Simulation summary

Q: What does PBEsol give for the (1 1 0) surface plane of anatase hafnium dioxide in I41/amd (t_film = 7.0 Å)?
A: The IP is 5.9 eV.

Task: estimate the HSE06@PBE result for the (010) surface of MgCdZnO3 in Cm (10.0 Å film).
Answer: IP 7.1 eV

Task: estimate the HSEsol result for the (0001) surface plane of α-quartz germanium oxide in P3121 (t_film = 5.8 Å).
Answer: IP 9.4 eV

Q: What does r2SCAN give for a (110) surface slab of magnesia (thickness of about 8 Å, with substitution of the outermost Mg by Cd)?
A: The IP is 5.4 eV.

Q: What does revTPSS give for a (001) surface slab of HZO (film thickness ca. 7 Å, Miller indices {100} referred to the underlying tetragonal lattice)?
A: The IP is 5.8 eV.

Task: estimate the WC result for the (11-20) surface of AgInTe2 in R3m (9.3 Å film).
Answer: IP 5.1 eV

Task: estimate the PW91 result for the (0 0 1) surface plane of cubic scandium mononitride (t_film = 6.7 Å).
Answer: IP 3.5 eV

Task: estimate the PBE+D3(BJ) result for a freestanding sheet of monoclinic Hf3SSe5 in Cm (1-layer slab).
Answer: IP 5.5 eV

Task: estimate the PBE result for the (10-10) surface plane of wurtzite indium(III) nitride (t_film = 9.2 Å).
Answer: IP 5.0 eV

Task: estimate the LDA result for a V_Te⁰ center in a sheet of Al2TeSe (calculated in a cell of 36 atoms) (remark: doubtful).
Answer: IP 5.5 eV

Q: What does LDA give for the (0 0 1) surface plane of monoclinic Ge6Si in C2/m (film thickness: 9.2 Å, termination: H)?
A: The IP is 4.2 eV.

Q: What does RPBE give for the (11-20) surface plane of trigonal zinc silicon nitride in P3m1 (t_film = 7.7 Å)?
A: The IP is 4.9 eV.

Task: estimate the HSE06 result for a sheet of Ge2PBr.
Answer: IP 5.9 eV

Q: What does PBEsol give for the (11-20) surface of GaAlSb2 in R3m (13.2 Å film)?
A: The IP is 4.7 eV.

Task: estimate the PBE result for the (010) surface of Sc2GaN3 in Immm (6.7 Å film).
Answer: IP 4.1 eV

Task: estimate the r2SCAN result for the (1 0 1) surface plane of tetragonal thallium monoselenide in I4/mcm (t_film = 10.8 Å).
Answer: IP 5.1 eV

Q: What does rSCAN give for the (11-20) surface plane of trigonal Al2NP in P3m1 (t_film = 6.9 Å)?
A: The IP is 5.6 eV.

Task: estimate the PBE+D3(BJ) result for the (1 0 0) surface plane of tetragonal BaCdSbF in P4/nmm (t_film = 4.6 Å).
Answer: IP 3.7 eV

Task: estimate the WC result for the (0 1 0) surface plane of β-pentalithium aluminate (t_film = 6.4 Å).
Answer: IP 4.7 eV

Task: estimate the HSE06@PBE result for a freestanding sheet of monoclinic HfPtS4 in C2/m (2L).
Answer: IP 6.7 eV

Q: What does r2SCAN give for the (1 1 0) surface plane of orthorhombic SnSeS in Imma (t_film = 5.3 Å)?
A: The IP is 5.9 eV.

Task: estimate the PBEsol result for the (11-20) surface of MgZn2O3 in P3m1 (8.1 Å film).
Answer: IP 5.7 eV

Q: What does HSE06@PBE give for a sheet of GaSe in P-6m2 (2 layers)?
A: The IP is 5.8 eV.
Experimentally, GaSe (P-6m2) has an ionisation energy of 5.4 eV (ultraviolet photoemission in ultrahigh vacuum).

Q: What does HSE06@PBE give for the (1 0 0) surface plane of tetragonal CdZn2Te3 in I-4m2 (t_film = 8.8 Å)?
A: The IP is 5.6 eV.

Task: estimate the HSE06@PBE result for the (10-10) surface plane of wurtzite germanium carbide in P63mc (film thickness: 5.6 Å, termination: H).
Answer: IP 5.1 eV

Task: estimate the PBEsol result for a (11-20) surface slab of MgZnSe2 (thickness of about 8 Å, with substitution of the outermost Se by O).
Answer: IP 5.7 eV

Task: estimate the AM05 result for the (0 1 0) surface plane of monoclinic lithium metaborate in P21/c (t_film = 8.7 Å).
Answer: IP 6.4 eV

Q: What does PBEsol give for the (0 1 0) surface plane of orthorhombic InGa2P3 in Imm2 (t_film = 5.9 Å)?
A: The IP is 5.3 eV.

Q: What does r2SCAN give for a sheet of Si2Ge2H (with Br for the outermost H)?
A: The IP is 5.6 eV.

Task: estimate the PBEsol result for a neutral Te-on-As antisite in a sheet of As2Te3 (30-atom cell) (remark: doubtful: it relaxed to a cell whose proportions differ from the given one's by over 8%).
Answer: IP 4.4 eV

Task: estimate the r2SCAN result for a (001) surface slab of titania (thickness of about 9 Å, with substitution of the outermost O by Se).
Answer: IP 7.0 eV

Task: estimate the LAK result for a sheet of InBiBr6.
Answer: IP 7.4 eV